Computed values

In₃GaTe₄ (I4̄2m), (1 0 0) facet, film thickness 16.4 Å
functional: DFT-LDA
surface energy γ: 0.28 J/m²

AlBAsSb (R3m), neutral B-on-Al antisite, 28-atom cell
functional: DFT (PBE)
avg. 1NN radial relaxation around the defect (+ outward, − inward): -0.253 Å
maximum host-atom displacement Δr_max: 0.255 Å

YAl₂N₃ (Cmc2₁), (1 1 0) facet, film thickness 5.0 Å
functional: HSE06@PBE
EA: 1.54 eV

CoAg₂Cu (P4mm), (1 1 0) facet, film thickness 3.8 Å
functional: DFT (PBEsol)
mean nearest-neighbour distance: 2.457 Å
film thickness (nucleus to nucleus): 2.121 Å
shortest nearest-neighbor distance: 2.303 Å

CdZn4Se5 (I-4m2), (100) surface, 6.0 Å film
functional: DFT-LDA
computed band gap Eg: 1.60 eV
observed: Cd0.2Zn0.8Se (alloy, zincblende, F-43m): band gap = 2.37 eV (film, 300 K, spectroscopic ellipsometry)

WMoTe₄ (Pmmn), two-dimensional crystal, 1L
functional: HSE06@PBE
EA: 3.38 eV

GeScSbSe₄ (R3m), two-dimensional crystal, 1L
functional: PET-OMat-S (machine-learned potential)
remark: doubtful: it includes the strain energy of another functional's geometry
ΔEf: -0.40 eV per atom

PbSc₂SnO₆ (R3)
functional: DFT-LDA
hole eff. mass (directional harmonic avg.): 2.640 mₑ

Ga₂Al₃PSb₄ (R3m), (112̄0) facet, film thickness 8.5 Å
functional: DFT (PBEsol)
EA: 4.20 eV

TiMoSi4 (P2/c), neutral Mo vacancy, 24-atom cell
functional: LAK
density of states within about 0.4 eV of the Fermi energy: 0.323 states/eV per atom

SnGeSi₄O₁₂ (C2)
functional: SevenNet-l3i5 (machine-learned potential)
aggregate shear-wave velocity VS: 2.968 km/s
Debye temperature from elastic constants: 401.6 K

InGaSc₂N₄ (P3m1), V_Sc× (site 2 of 2), 32-site supercell, all Δμ = 0 relative to the elemental phases
functional: DFT (PBE)
formation energy: 9.84 eV